DFT results

SevenNet-l3i5 (machine-learned potential) gives InLi₇O₄ (Pmmm) (remark: without LO-TO splitting) a highest zone-center phonon of 902 cm⁻¹.

PBEsol predicts that LuNbS₄ (I4̄m2) (at 3 GPa) has a lattice constant a of 4.959 Å, a lattice constant c of 10.46 Å, a density of 5.116 g/cm³, a mean distance to the nearest neighbour of 2.435 Å and a mean distance from the Lu site to its 6 nearest neighbours of 2.534 Å.

PBEsol gives Sb6C5O5 (Cm) a volume of 14 Å³ per atom.

r²SCAN gives Ca₂TaO₄ (Cmce) a volume of 13 Å³ per atom.

PBEsol predicts that LuFe₆Ge₃Si₃ (P6̄m2) (uniaxially strained by +0.8% along [0001]) has a density of states within about 0.4 eV of the Fermi level of 0.806 states/eV per atom, a spin polarisation near the Fermi level of -44.25 %, a largest spin moment on one atom of 1.235 μB and a uniaxial stress, positive in tension of 2.331 GPa.

HSE06 predicts that WMoS2Se2 (Pm) (-1% biaxial strain in the (001) plane) has a calculated smallest direct gap of 1.645 eV. As measured, WMoS2Se2 (alloy, P63/mmc) has an optical gap of 1.74 eV (nanostructure, UV-Vis absorbance).

HSE06 predicts that cubic Cs3Sb (Fm-3m) has a calculated band gap of 1.2 eV. When it is measured, the band gap is 1.6 eV (DO3).

AM05 predicts that calcite-type vanadium borate (R3̄c) (without spin polarization) has a density of states within about 0.2 eV of the Fermi level of 1.415 states/eV per atom.

RPBE predicts that Ru₅Ni₃Ag₂ (Cmmm) has a density of states within about 0.2 eV of the Fermi level of 1.356 states/eV per atom.

r²SCAN predicts that Zr₃NbTi₄Si₈ (Pmm2) has a density of states within about 0.4 eV of the Fermi level of 0.519 states/eV per atom.

EAM (force field) predicts that MoW3 (Ama2) has a volume of 17 Å³ per atom.

GFN1-xTB (tight binding) predicts that SnSi6C7 (R3m) (-1% biaxial strain in the (11-20) plane) (remark: doubtful) has an electron effective mass of 0.70 electron masses.